Zr2GeSiO8 (No. 82), -3% biaxial strain in the (001) plane | DFT-PBE | energy relative to the unstrained cell 27.27 meV/atom | mean in-plane stress, positive in tension -14.29 GPa
HfWSe2Te2, sheet | PET-OMat-S (machine-learned potential) | formation energy -0.53 eV/atom
TaZrYLu (No. 25), at 2 GPa | DFT-r2SCAN | volume 24.1 Å³/atom
HfZrSiGeTe8, sheet, +2% uniaxial strain along a shortest lattice vector, other dimensions held | optB88-vdW | hole mass (harmonic mean over directions) 0.385 m_e
InGaAsSb (P3m1), -0.5% biaxial strain in the (0001) plane | PET-MAD-S 1.6 (machine-learned potential) | energy relative to the unstrained cell 0.434 meV/atom | mean in-plane stress, positive in tension -0.491 GPa
CrMnV2O8 (C2/m) | DFT (LDA) | formation energy -2.36 eV/atom
InSc2YN4 (No. 166) | PET-OMAD-S+D3(BJ) (machine-learned potential) | volume 12.0 Å³/atom
AgRb2SbCl6 (No. 225) | HSEsol | computed smallest direct gap 3.205 eV
MnCrB8 (No. 10) | DFT (LDA) | net magnetic moment 0.05 μB/atom
La4B2N5 (No. 12), +0.8% uniaxial strain along [100] | DFT-PBEsol | volume 14.6 Å³/atom
AlGaIn2O6 (No. 187) | PW91 | volume 11.8 Å³/atom
InMo3Te3 (No. 176), +1.5% biaxial strain in the (0001) plane | DFT-r2SCAN | energy relative to the unstrained cell 1.934 meV/atom | mean in-plane stress, positive in tension 0.760 GPa
Ni2RuGe (No. 225), on the lattice of RuNi2Sn | DFT-PBEsol | density of states within about 0.2 eV of the Fermi level 1.406 states/eV per atom | mean Fermi velocity 1.875 10⁵ m/s | spin polarisation near the Fermi level -28.43 % | largest spin moment on one atom 0.590 μB
VCrS4 (No. 187), +4.5% shear strain between [11-20] and [0001] | vdW-DF-C09 | net magnetic moment 0.06 μB/atom
NaCl-type caesium bromide, -3% biaxial strain in the (001) plane | DFT-PBE | density 3.689 g/cm³ | mean distance to the nearest neighbour 3.583 Å | shortest distance from Cs to its first shell of neighbours 3.583 Å | longest distance from Cs to its first shell of neighbours 3.732 Å | strain normal to the (001) plane 1.044 %; vs experiment: unstrained CsBr (CsCl structure, Pm-3m): density 4.45 g/cm³ (293 K, X-ray)
GaBN2 (No. 115) | DFT-r2SCAN | volume 8.4 Å³/atom
NiFe2Mn (No. 12), -1% biaxial strain in the (001) plane | DFT-PBEsol (remark: doubtful) | computed band gap 0.00 eV
AlGa3SbAs3 (No. 8) | GFN1-xTB (tight binding) | lowest optical phonon at the zone centre (negative if imaginary) 26.88 cm⁻¹
W2S3Se (No. 156) | HSE06@PBE | computed smallest direct gap 1.904 eV
lanthanum mononitride (No. 225), on the lattice of PrN | DFT-PBE | mean distance to the nearest neighbour 2.535 Å | mean distance from the La site to its 6 nearest neighbours 2.535 Å
tetragonal barium iron arsenide | DFT-PBE (remark: doubtful) | density of states within about 0.2 eV of the Fermi level 0.652 states/eV per atom
wurtzite magnesium monoxide (No. 186) | DFT-PBE (remark: without LO-TO splitting) | highest zone-center phonon frequency 516 cm-1; vs experiment: MgO (rocksalt, Fm-3m): highest zone-centre phonon 396 cm⁻¹ (single crystal, 300 K, infrared spectroscopic ellipsometry)
AlGa2Sb3 (No. 8) | DFT-PBE (remark: doubtful: the gap is so narrow that the bands may be crossed or inverted) | computed band gap 0.12 eV
PtSnZr2S8, two-dimensional structure | DFT (LDA) | electron affinity 5.60 eV
CsGeClI2 (No. 47) | PET-OMat-S (machine-learned potential) | bulk modulus 18 GPa
BaSrRu2O6 (Amm2) | WC | density of states within about 0.2 eV of the Fermi level 0.623 states/eV per atom
wurtzite aluminium antimonide (No. 186) | DFT-r2SCAN | volume 29.5 Å³/atom; vs experiment: AlSb (F-43m): volume 28.86 Å³/atom (diffraction)
Sr2TiSnO6 (I4/m) | DFT-PBEsol | lattice constant a 5.585 Å | lattice constant c 8.030 Å | density 5.806 g/cm³ | mean distance to the nearest neighbour 2.092 Å | shortest distance from O to its first shell of neighbours 1.953 Å | longest distance from O to its first shell of neighbours 2.057 Å
Ga3Al2BN6 (P3m1) | DFT-r2SCAN | density 4.849 g/cm³ | mean distance to the nearest neighbour 1.825 Å | lattice constant a 3.072 Å | lattice constant c 15.00 Å | mean distance from the Ga site to its 4 nearest neighbours 1.918 Å
zinc-blende SiSn | MS2 | energy relative to the P-3m1 structure -75.30 meV/atom
AuScC (No. 186) | DFT-PBE | mean electron effective mass 0.26 m_e
nickeline (nickel monoarsenide) | DFT (LDA) | computed band gap 0.00 eV; vs experiment: band gap 0 eV (niccolite, metallic, no gap)